{"compound": "LaSn2TaO6", "space_group": "R-3, No. 148", "method": "SevenNet-0 (machine-learned potential)", "enthalpy of formation [eV atom⁻¹]": -2.32}
{"compound": "PbZn5Se6", "space_group": "P3m1, No. 156", "method": "LDA", "remark": "doubtful: it includes the strain energy of another functional's geometry", "enthalpy of formation [eV atom⁻¹]": -0.49}
{"compound": "HgTlAsSe", "space_group": "R3m, No. 160", "method": "r2SCAN", "enthalpy of formation [eV atom⁻¹]": -0.11}
{"compound": "Cu3Ag3Sn2Sb2", "space_group": "Pm, No. 6", "method": "r2SCAN-L", "remark": "doubtful: it includes the strain energy of another functional's geometry", "enthalpy of formation [eV atom⁻¹]": 0.13}
{"compound": "InSb", "space_group": "C2/m, No. 12", "experiment": "InSb (F-43m): formation enthalpy -30.5 kJ/mol", "method": "r2SCAN+D3(BJ)", "remark": "doubtful: it includes the strain energy of another functional's geometry", "enthalpy of formation [eV atom⁻¹]": 0.13}
{"compound": "BaLaPt", "space_group": "P4/nmm, No. 129", "method": "PET-MAD-S 1.6 (machine-learned potential)", "enthalpy of formation [eV atom⁻¹]": -0.83}
{"compound": "Hf2RePt", "space_group": "P4/mmm, No. 123", "method": "r2SCAN", "enthalpy of formation [eV atom⁻¹]": -0.83}
{"compound": "CsScMnI6", "space_group": "P312, No. 149", "method": "LDA", "remark": "doubtful: it includes the strain energy of another functional's geometry", "enthalpy of formation [eV atom⁻¹]": -1.26}
{"compound": "Sr3CoC3P2N", "space_group": "Pm, No. 6", "method": "AM05", "remark": "doubtful: it includes the strain energy of another functional's geometry", "enthalpy of formation [eV atom⁻¹]": -0.30}
{"compound": "MnAu5Sb", "space_group": "P4/mmm, No. 123", "method": "PBEsol", "enthalpy of formation [eV atom⁻¹]": 0.02}
{"compound": "Ba4Pt2AuZn", "space_group": "P-6m2, No. 187", "method": "HSE06", "remark": "doubtful: it includes the strain energy of another functional's geometry", "enthalpy of formation [eV atom⁻¹]": -0.64}
{"compound": "SrPb2SnTe4", "space_group": "P4/mmm, No. 123", "method": "PBEsol", "enthalpy of formation [eV atom⁻¹]": -0.67}